Computed values

| Compound | Space group | System | Method | Remark | Result | expt. |
|---|---|---|---|---|---|---|
| BaAgAl4Si2 | R-3m | - | GGA-PBEsol | - | G-modulus 34 GPa; Young modulus 87 GPa | - |
| Y2Ca3SiS4 | C2/m | - | r²SCAN | - | mean atomic volume 23.5 Å³/atom | - |
| ScInI6 | R3 | - | r²SCAN | - | formation energy from the elements -1.03 eV per atom | - |
| Ru4Ta4HfMg5Na2 | P4mm | - | r²SCAN | - | volumetric mass density 7.78 g/cm3; formation energy ΔEcp relative to the most competing phases 47 meV atom⁻¹; cohesive energy Ec 4.89 eV per atom; density of states at the Fermi energy 0.43 per eV per atom | - |
| VNbO5 | Pmn2_1 | - | r²SCAN+rVV10 | - | mean atomic volume 13.0 Å³/atom | - |
| Zr16Mn3CoCa12O48 | P1 | - | r²SCAN | - | mean atomic volume 13.2 Å³/atom | - |
| LaThGe2 | Cmcm | - | r²SCAN | - | formation energy from the elements -0.89 eV per atom | - |
| CeCmO4 | I41/amd | - | r²SCAN | - | largest atomic magnetic moment 5.79 μ_B; net magnetization 0.00 T; energy of the lowest non-ferromagnetic order relative to the ferromagnetic state -28 meV per magnetic atom | - |
| Sn4TeSe3 | Cmc21 | - | HSE | - | calculated band gap 0.93 eV | - |
| NbYBa2O6 | Fm-3m | neutral oxygen-site vacancy (V_O) | r²SCAN | - | change in net magnetic moment per vacancy 0.00 μ_B | - |
| MgZr8Al2Pb4N4 | Pm | - | GGA-PBEsol | - | formation energy from the elements -0.96 eV per atom | - |
| RhBO3 | Pnma | - | r²SCAN | - | G-modulus 90 GPa; Young modulus 238 GPa | - |
| zinc-blende ZnSe | - | - | r²SCAN+rVV10 | - | mean atomic volume 22.5 Å³/atom | volume = 22.76 Å³/atom (diffraction) |
| SnAl7Ga2Mn8 | P4/nmm | - | r²SCAN | - | mean atomic volume 15.0 Å³/atom | - |
| Cu15Ti4O | P-3 | - | r²SCAN | - | largest atomic magnetic moment 0.43 μ_B; net magnetization 0.00 T; absolute spin polarisation at the Fermi level 0.00 %; energy of the lowest non-ferromagnetic order relative to the ferromagnetic state -10 meV per magnetic atom | - |
| hcp Al | P63/mmc | - | r²SCAN | - | ⟨γ⟩_Wulff 0.89 J/m2; Wulff area fraction of the main facet family 37 %; Wulff shape flatness 1; elongation of the equilibrium morphology 1.03; sphericity (Wulff construction) 0.93; E_f of a 5 nm nanoparticle 0.154 eV per atom | Al (Fm-3m): mean surface energy = 1.14 J/m² (at 23-32% of melting temperature, possibly oxidized surface, void annealing) |
| V8Ag7O24 | P1 | - | r²SCAN | the magnetic order is undecided | largest atomic magnetic moment 0.31 μ_B; net magnetization 0.02 T; absolute spin polarisation at the Fermi level 65 %; energy of the lowest non-ferromagnetic order relative to the ferromagnetic state 0.3 meV per magnetic atom | - |
| V2Ca3O8 | R-3m | - | GW (G0W0@r²SCAN) | - | calculated band gap 5.84 eV | V2Ca3O8 (R3c): optical gap = 3.55 eV (powder, UV-vis diffuse reflectance onset) |
| AlCsTe2 | I-42d | - | r²SCAN+rVV10 | - | formation energy from the elements -0.95 eV per atom | - |
| CoAcSi(110) | P2_13 | - | r²SCAN | - | r²SCAN adsorption energy E_ads of molecularly adsorbed CH4 -0.15 eV | - |
| Ti4Hf2LiC3S6 | C2/m | - | r²SCAN | - | mean atomic volume 15.9 Å³/atom | - |
| Ti3Ba6Te2O18(011) | Immm | - | r²SCAN | - | surface energy 0.77 J/m2 | - |
| SnPbCa2Si2O10 | P-1 | - | r²SCAN | - | B0 120 GPa | - |
| Dy2O3 | P-3m1 | - | r²SCAN | - | mean atomic volume 13.4 Å³/atom | Dy2O3 (Ia-3): volume = 15.01 Å³/atom (diffraction) |
| TiRu2Si | Fm-3m | interstitial hydrogen atom (H_i) | r²SCAN | may include the filling of a band | binding energy (BE) of one additional H atom -1.88 eV | - |
| ζ-V2O5 | - | - | r²SCAN | - | net magnetic moment μ 0.00 Bohr magnetons per atom | - |
| Ga3Mg3N5(10-11) | R3m | - | r²SCAN | - | surface energy 1.55 J/m2 | - |
| TlHg5K9Te5 | I-4 | - | r²SCAN+rVV10 | - | G-modulus 11 GPa; Young modulus 27 GPa | - |
| TlF3 | Pnma | - | r²SCAN+rVV10 | - | volumetric mass density 8.89 g/cm3; cohesive energy Ec 3.32 eV per atom | density = 8.65 g/cm³ (298 K) |
| Al6Ga5Mg2Li11O24 | P1 | - | r²SCAN | - | B0 99 GPa | - |
| ScSbO4(11-1) | P2/c | - | band alignment in G0W0 (on r²SCAN's bands) | - | G0W0 ionization potential 9.14 eV; one-shot GW electron affinity at the most stable facet 3.81 eV | - |
| MgCdZn2S4 | P-4m2 | - | r²SCAN | - | B0 69 GPa | - |